## Br1 Ga1 Se3 Zn2 in P1
DFT-HSE06 results
calculated smallest direct gap: 2.81 eV

## AgPo2Br in P21/c
DFT-HSE06 results
calculated smallest direct gap: 1.27 eV

## chalcopyrite CuGaS$_{2}$
DFT-HSE06 results
calculated smallest direct gap: 2.20 eV
experiment: band gap = 2.5 eV (chalcopyrite, 298 K)

## Ge1 Li2 O3 in C2/m
PBE0 results
calculated smallest direct gap: 7.45 eV
D$_{calc}$: 4.46 g/cm3
experiment: Ge1 Li2 O3 (Cmc21): optical gap = 6.0 eV, density = 3.5 g/cm³ (single crystal, 293 K, ultrasonic velocity)

## Ag1 Ga1 S1 Te1 in Pmm2
DFT-HSE06 results
calculated smallest direct gap: 0.42 eV

## Br6 Cu2 Zr1 in R-3
DFT-HSE06 results
calculated smallest direct gap: 2.79 eV

## antifluorite Li$_{2}$Se
DFT-HSE06 results
calculated smallest direct gap: 4.44 eV

## Ge4 O12 Th1 Zn2 in P4/nbm
DFT-HSE06 results
calculated smallest direct gap: 4.49 eV
D$_{calc}$: 5.94 g/cm3

## KFe(CN)3 in Fm-3m
DFT-HSE06 results
calculated smallest direct gap: 4.46 eV

## BiTaO4 in P-1
DFT-r2SCAN results
calculated smallest direct gap: 3.39 eV
experiment: band gap = 3.06 eV (powder, UV-vis diffuse reflectance)

## Cs1 Li1 O4 W1 in I-4
DFT-r2SCAN results
calculated smallest direct gap: 5.32 eV

## SbIO6 in R-3
r2SCAN+rVV10 results
calculated smallest direct gap: 1.98 eV

## Li1 O2 Rb1 Zn1 in C2/m
DFT-HSE06 results
calculated smallest direct gap: 3.87 eV

## As2 Cs3 Lu1 in Ibam
DFT-HSE06 results
calculated smallest direct gap: 1.29 eV

## I3 Pb1 Tl1 in Cmcm
DFT-HSE06 results
calculated smallest direct gap: 2.79 eV
experiment: band gap = 2.3 eV

## ScAlO$_{3}$ perovskite
DFT-r2SCAN results
calculated smallest direct gap: 5.36 eV

## Bi1 Cl2 I1 in P2$_{1}$/m
DFT-HSE06 results
calculated smallest direct gap: 2.58 eV

## Cl6 Li1 Rb2 Y1 in I4/m
DFT-HSE06 results
calculated smallest direct gap: 6.46 eV

## Be1 Cd1 F4 in I4$_{1}$/amd
DFT-HSE06 results
calculated smallest direct gap: 7.39 eV

## SrCd2I6 in P-31m
r2SCAN+rVV10 results
calculated smallest direct gap: 3.03 eV

## alpha-cadmium(II) sulfate
r2SCAN+rVV10 results
calculated smallest direct gap: 4.39 eV

## F5 Li1 Pb2 in Cmc2$_{1}$
DFT-HSE06 results
calculated smallest direct gap: 5.88 eV

## La(CN)3 in Fm-3m
DFT-HSE06 results
calculated smallest direct gap: 5.75 eV

## Ba2 C6 Ca1 N6 O6 in R-3
DFT-r2SCAN results
calculated smallest direct gap: 5.11 eV

## K4 P2 Zn1 in R-3m
DFT-HSE06 results
calculated smallest direct gap: 1.70 eV

## Na1 O2 Y1 in C2/m
DFT-HSE06 results
calculated smallest direct gap: 5.96 eV

## chalcopyrite ZnSiP2 in I-42d
DFT-HSE06 results
calculated smallest direct gap: 1.97 eV
experiment: smallest direct gap = 2.96 eV (298 K)

## Al1 H5 Mg1 in C2/c
DFT-HSE06 results
calculated smallest direct gap: 4.12 eV

## Ca1 O4 W1 in I4$_{1}$/a
DFT-HSE06 results
calculated smallest direct gap: 5.69 eV

## K1 Lu1 S2 in R-3m
DFT-HSE06 results
calculated smallest direct gap: 4.22 eV

## Be4 Cs1 N4 Y1 in P4/nbm
DFT-HSE06 results
calculated smallest direct gap: 2.54 eV

## Ge1 Hf1 O6 Sr2 in I4/m
DFT-HSE06 results
calculated smallest direct gap: 6.45 eV